Simulation summary

intermetallic IrBe (space group Pm-3m, cubic) by r2SCAN => bulk modulus K 271 GPa
NaCl-type manganese mononitride by r2SCAN => bulk modulus K 202 GPa; vs measured: MnN (I4/mmm): bulk modulus 173 GPa (powder, X-ray diffraction in a diamond anvil cell)
Hf7O16Te (space group P1, triclinic) by r2SCAN => bulk modulus K 202 GPa
SnH6C2P2O6 (space group P6_3, hexagonal) by r²SCAN+rVV10 => bulk modulus K 14 GPa
Ni2Ge2P (space group P21/m) by PBEsol => bulk modulus K 132 GPa
IrIn3 (space group I-4) by r2SCAN => bulk modulus K 96 GPa
AsHSi (space group P3m1, trigonal) by r2SCAN => bulk modulus K 21 GPa
TaW6Pt (space group P4/nmm) by r2SCAN => bulk modulus K 297 GPa
AsCuS5Sc3Si5Zr4 (space group Cmcm, orthorhombic) by r2SCAN => bulk modulus K 110 GPa
As20Hg3Si10Zn7 (space group C2, monoclinic) by r2SCAN => bulk modulus K 74 GPa
CsSiF5 (space group C2) by r²SCAN+rVV10 => bulk modulus K 11 GPa
Ba3HNb8O13 (space group Cmmm, orthorhombic) by r2SCAN => bulk modulus K 180 GPa
Sc2Cr2C3 (scandium chromium carbide) (space group C2/m, monoclinic) by r2SCAN => bulk modulus K 171 GPa
Ni3ReTe8 (space group P-3m1) by r2SCAN => bulk modulus K 39 GPa
NbMoO4 (niobium molybdenum oxide) (space group P-1, triclinic) by r2SCAN => bulk modulus K 176 GPa
Ti2HSe (space group P4/nmm) by r²SCAN+rVV10 => bulk modulus K 70 GPa
Ga4S3Se (space group P6_3/mmc, hexagonal) by r²SCAN+rVV10 => bulk modulus K 35 GPa
Mg2ScSbN4 (space group P2/c) by r²SCAN+rVV10 => bulk modulus K 179 GPa
PbY2O5 (lead yttrium oxide) (space group Pnma, orthorhombic) by r2SCAN => bulk modulus K 145 GPa
sodium aluminum dioxide (NaAlO2) (space group Cm, monoclinic) by r2SCAN => bulk modulus K 88 GPa
PSSc (space group Pnma, orthorhombic) by r2SCAN => bulk modulus K 101 GPa
La6MgAl3AsSe13 (space group P3) by r2SCAN => bulk modulus K 48 GPa
Br5C24Pr2 (space group C2/m, monoclinic) by r²SCAN+rVV10 => bulk modulus K 100 GPa
intermetallic Pd2CuAg (space group P4/mmm, tetragonal) by r2SCAN => bulk modulus K 154 GPa